Computed values

Crystal & Symmetry & Case & Theory & Remark & Result & measured \\
\hline
Ni & Fm-3m & - & GGA-PBE & - & density of states within about 0.2 eV of the Fermi level 1.546 states/eV per atom; mean Fermi velocity 3.040 10⁵ m/s; spin polarisation near the Fermi level -78.90 %; largest spin moment on one atom 0.636 μB & ordered moment = 0.6 μB (for Ni, reduced to saturation at 0 K) \\
Ba2CaPbO & P4/mmm & - & PBE+D3(BJ) & - & volume 30.4 Å³ per atom & - \\
cubic Laves phase NbCo2 & - & neutral Nb-on-Co antisite (NbCo), supercell size: 24 atoms, chemical potential limit: Nb-rich & DFT-LDA & doubtful: it includes the strain energy of another functional's geometry & formation energy -0.16 eV & - \\
MgZnTe2 & P-4m2 & Cd replacing Zn (CdZn), 1 of 8 replaced & MACE-MPA-0 (machine-learned potential) & - & substitution energy -0.01 eV & - \\
Heusler Ni2MnSn(110) surface & Fm-3m & d_slab = 4.3 Å & CHGNet 0.3.0 (machine-learned potential) & - & surface energy 0.75 J/m² & - \\
PtNiGeSi(010) surface & P2_1/m & d_slab = 5.4 Å & GGA-PBEsol & doubtful: it includes the strain energy of another functional's geometry & surface energy 1.60 J/m² & - \\
WS2 (tungsten disulfide) & - & atomically thin sheet & HSEsol & - & ionization potential 6.16 eV & - \\
silicon-I(001) surface & - & slab thickness 8.2 Å, H-passivated & HSE06@PBE & - & electron affinity 3.38 eV & - \\
InSb (indium antimonide) & P3m1 & O replacing Sb (OSb), 1 of 18 replaced & PBE0 & - & net spin moment of the cell 1 μB; largest spin moment on one atom 0.038 μB & - \\
MgZn3O4(010) surface & Amm2 & d_slab = 3.9 Å & GGA-PBEsol & - & surface energy 2.86 J/m² & - \\
BaSrTi2O6 (BST50) & Imm2 & vanadium replacing Ti, 1 of 8 replaced & GGA-PBE & - & lattice constant a 5.658 Å; lattice constant b 7.942 Å; lattice constant c 5.673 Å; mean distance from the doped site to its 6 nearest neighbours 1.977 Å; change in volume per atom -0.736 % & - \\
TaCo2 & Fd-3m & Pt replacing Co (PtCo), 1 of 16 replaced & r²SCAN+rVV10 & - & density of states within about 0.4 eV of the Fermi level 1.056 states/eV per atom; spin polarisation near the Fermi level -5.75 %; largest spin moment on one atom 1.463 μB & - \\